Simulation summary

With r2SCAN+D4, we obtain for Si2CN4 (Aea2, No. 41) ((001) biaxial strain, ε = -1%) a lowest zone-center optical phonon frequency (negative if imaginary) of 80.53 cm-1, a relative permittivity ε_r (electronic contribution, averaged over directions) of 3.352 and a mean long-wavelength refractive index of 1.831.
With vdW-DF3-opt1, we obtain for PbSiO4 (P2221, No. 17) (remark: doubtful: it relaxed to a cell whose proportions differ from the given one's by over 8%) a calculated energy gap of 1.41 eV.
With rMS-RPBEl, we obtain for TaZnGaGe (I-4m2) an average DOS within approximately ±0.2 eV of the Fermi level of 0.391 states/eV per atom and an average v_F of 4.505 10⁵ m/s.
Calculations on PtSe2 (R-3m) (at 1 GPa) with rVV10 yield a lowest zone-center optical phonon frequency (negative if imaginary) of 158.3 cm-1.
Calculations on TiNbMoGa (Cmm2) with r2SCAN+SOC yield a mean atomic volume of 16.1 Å3/atom.
With PBEsol, we obtain for MnNi2Zn4 (R-3m, No. 166) a magnetization M of 0.51 μB/atom.
Calculations on Mn5Ge (P-3m1) with PBEsol yield a bulk modulus B_0 of 187 GPa.
With LDA, we obtain for tetragonal Heusler Rh2FeSb (remark: doubtful: it includes the strain energy of another functional's geometry) a formation energy of -0.15 eV atom⁻¹.
Measurements on unstrained Au2S (Pn-3m) find a volume of 21.09 Å³/atom (diffraction). Calculations on Au2S (Pn-3m, No. 224) (uniaxial [111] strain of +1.6%) with HSE06 yield a mean atomic volume of 24.9 Å3/atom.
Calculations on La2Al2SeS3 (Cm, No. 8) with r2SCAN yield a formation energy of -1.68 eV atom⁻¹.
Calculations on LiCu3TiS4 (P-43m, No. 215) with PBEsol yield an average electron effective mass of 1.47 m0.
With r2SCAN, we obtain for Na2CuAsS4 (I-42m) a formation energy of -0.62 eV atom⁻¹.
Calculations on Ti4LiCu (Cmmm, No. 65) with r2SCAN yield a unit cell dimension a of 4.124 Å, a b-axis length of 11.01 Å, a c-axis length of 4.150 Å, a mass density of 4.618 g/cc, a mean nearest-neighbour (NN) spacing of 2.746 Å and a mean Li–neighbor distance (12 nearest neighbors) of 2.812 Å.
With PBEsol, we obtain for CdZn3Se3Te (Pmm2) (+1.2% uniaxial strain along [010]) a strain energy per atom of 0.721 meV/atom and an applied uniaxial stress (σ > 0 for tension) of 0.765 GPa.
Calculations on CaIrAl4Si2 (P4/mmm, No. 123) with HSE06 yield a mean atomic volume of 17.9 Å3/atom.
Calculations on LiAg (R-3m) with HSE06 yield an average DOS within approximately ±0.2 eV of the Fermi level of 0.287 states/eV per atom and an average v_F of 11.69 10⁵ m/s.
Calculations on AcZn2PN4 (I-42m, No. 121) with PET-OMat-S (machine-learned potential) yield a formation energy of -0.70 eV atom⁻¹.
With BLYP, we obtain for hexagonal Ni3N ((10-10) biaxial strain, ε = +2.4%) an average DOS within approximately ±0.2 eV of the Fermi level of 0.611 states/eV per atom.
In the lab, In0.5Al0.5P (alloy, F-43m) shows a smallest direct gap of 2.61 eV (film, 6e+17 carriers per cm³, p-type cladding layer in laser structure, photoreflectance). With M08-SO, we obtain for ordered In0.5Al0.5P (P3m1, No. 156) (-2.25% strain along [0001], no Poisson relaxation) a calculated direct band gap of 4.375 eV.
With HSE06, we obtain for SrTiF5 (C2/c, No. 15) a mean atomic volume of 16.7 Å3/atom.
With PBEsol+DMFT, we obtain for Ta2Ni (I4/mmm, No. 139) a highest long-lived on-site d-electron moment in the paramagnetic (PM) phase of 0.059 Bohr magnetons, a largest instantaneous d-electron local moment of 1.040 Bohr magnetons and a quasiparticle mass enhancement factor m*/m_b of 1.086.
Calculations on MgInGa4S8 (F-43m, No. 216) with MS-PBEl yield a calculated energy gap of 0.00 eV.
With LDA, we obtain for K2PdH2 (I4/mmm, No. 139) a formation energy of -0.38 eV atom⁻¹.
Calculations on Sn4S5 (I4/m, No. 87) ((110) biaxial strain, ε = +2.4%) with vdW-DF3-opt2 yield a mean atomic volume of 25.2 Å3/atom.
Calculations on Ag2CuIn (Imm2, No. 44) with PET-OMat-S (machine-learned potential) (remark: doubtful) yield a bulk modulus B_0 of 86 GPa.
With PBEsol, we obtain for Ca2Ag3Ga (Cm) a mean atomic volume of 21.8 Å3/atom.
Calculations on LaYSc2Au4Ga4 (C2/m, No. 12) with r2SCAN+D3(BJ)-ATM yield a formation energy of -0.87 eV atom⁻¹.
Calculations on Ta3Ni (P4/mmm) with PBEsol yield a directionally averaged bare plasma frequency of 5.000 eV, an intraband plasma frequency ω_p (E ∥ ab) of 5.370 eV, a bare c-axis plasma frequency ω_p,c of 4.163 eV, a (ρλ)_avg over directions of 8.783 10⁻¹⁶ Ω m², a resistivity–mean free path product in the basal plane of 7.310 10⁻¹⁶ Ω m² and a bulk resistivity × MFP, c direction of 14.71 10⁻¹⁶ Ω m².
Calculations on In5Al2Sb3As4 (R3m, No. 160) with r2SCAN0 yield a calculated direct band gap of 0.812 eV.
Calculations on Ga3AlPN3 (Pm) (+0.8% uniaxial strain along [100]) with r2SCAN yield a strain energy per atom of 0.774 meV/atom and an applied uniaxial stress (σ > 0 for tension) of 2.368 GPa.
Calculations on Mg2ZrCu (I4/mmm, No. 139) with PBEsol yield a bulk resistivity at room temperature of 35.6 μΩ·cm.
Calculations on Hf4AlN2Te (P-6m2, No. 187) with r2SCAN yield a phonon-limited basal-plane resistivity at 300 K of 27.31 μΩ·cm, a c-axis electron-phonon resistivity at 300 K of 92.97 μΩ·cm, an electron-phonon coupling strength λ of 0.472 and an electronic MFP λ_e (T = 300 K) of 5.200 nm.